With r2SCAN+D3, we obtain for monoclinic strontium aluminate a volume per atom of 13.5 Å3/atom. Experimentally, it has a volume of 13.71 Å³/atom (diffraction). With r2SCANh, we obtain for GaCoFe2 in F-43m an E_form of -0.08 eV/atom. Calculations on PbBi2S4 in Pnma with r2SCANh (remark: it relaxed far from the starting structure) yield an elastic constant C33 of 77.0 GPa, an elastic constant C44 of 31.2 GPa and an elastic constant C66 of 13.7 GPa. Calculations on orthorhombic iron diselenide with RPBE yield an E_form of -0.21 eV/atom. Measurements on it find a formation enthalpy of -109 kJ/mol (give or take 0.052, at 298 K). With PBE0, we obtain for K2S in Fm-3m an E_form of -1.17 eV/atom. Experiment gives it a formation enthalpy of -380.7 kJ/mol (298 K). Calculations on RbOs2O6 in Fd-3m with revTPSS yield a spin moment per Os atom of 0.00 Bohr magnetons. Calculations on 1T-titanium disulfide in P-3m1 with vdW-DF-cx yield a unit cell dimension a of 3.366 angstrom and a lattice parameter c of 5.606 angstrom. Experimentally, it has a = 3.408, c = 5.701 Å (CdI2 type). With PBEsol, we obtain for lithium magnesium phosphate in Pnma a theoretical minimum vertical gap between the valence and conduction bands of 5.53 eV. With B3LYP, we obtain for 3C-silicon carbide (remark: of the electrons alone, at long wavelengths) an optical refractive index of 2.49 and a birefringence magnitude of 0.000. As measured, it has a refractive index of 2.7104 (cubic, at 467 nm, 300 K, high purity, defect free). As measured, SiC (phase not stated) has a size of the birefringence of 0.043 (visible). Calculations on nickel sulfate in Cmcm with BEEF-vdW yield a spin moment per Ni atom of 1.61 Bohr magnetons. When NiSO4 (Cmcm) is measured, the ordered moment is 2.1 μB (CrVO4 type, for Ni, neutron diffraction). With B3LYP, we obtain for dicalcium ferrite in Pnma a theoretical minimum vertical gap between the valence and conduction bands of 3.29 eV. With r2SCAN+D4, we obtain for 1T-CrTe2 in P-3m1 a longitudinal sound velocity of 2.99 km/s, a transverse sound velocity of 1.54 km/s and a T_Debye of 168 K. With r2SCANh, we obtain for Lu7CsS11 in Cmce a theoretical energy band gap of 2.90 eV. Calculations on cubic perovskite KMnF3 in Pm-3m with MS2 yield a volume per atom of 14.7 Å3/atom. In experiments on it, the volume is 14.65 Å³/atom (293 K, diffraction). With r2SCAN+rVV10, we obtain for CdNa2Ge2Se6 in Cc a theoretical minimum vertical gap between the valence and conduction bands of 1.91 eV. With r2SCAN+D3, we obtain for layered perovskite strontium pyroniobate in Cmc21 an electronic dielectric constant of 4.37. Calculations on chalcopyrite copper aluminum disulfide in I-42d with LAK yield a theoretical minimum vertical gap between the valence and conduction bands of 2.50 eV. In experiments on CuAlS2 (I-42d), the band gap is 3.49 eV (chalcopyrite). With vdW-DF3-opt2, we obtain for monoclinic tungsten trioxide in P21/c a volume per atom of 13.1 Å3/atom. In experiments on it, the volume is 13.22 Å³/atom (diffraction). With B3LYP, we obtain for CuDy2BaO5 in Pnma an E_form of -2.97 eV/atom. Calculations on beta-barium orthotitanate with B3LYP yield an E_form of -3.32 eV/atom. Experimentally, Ba2TiO4 (P21/c) has a formation enthalpy of -2243 kJ/mol, or -3.3211 eV/atom (298 K). With r²SCAN, we obtain for chalcopyrite LiInTe2 in I-42d an E_form of -0.78 eV/atom. With r²SCAN, we obtain for Ca2CuO3 in Immm a unit cell dimension a of 3.246 angstrom, a b of 3.775 angstrom and a lattice parameter c of 12.133 angstrom. In the lab, Ca2CuO3 (Immm) shows a = 3.259, b = 3.779, c = 12.239 Å (diffraction, on the paper's own axes). Calculations on A15 SnV3 with r2SCAN0 yield a volume per atom of 16.7 Å3/atom. Experiment gives it a volume of 15.44 Å³/atom (diffraction). With r²SCAN, we obtain for chalcopyrite CuGaS2 in I-42d a static ε_r of 9.8. Measurements on it find a static permittivity of 8.5 (5 K, analysis of the exciton absorption edge).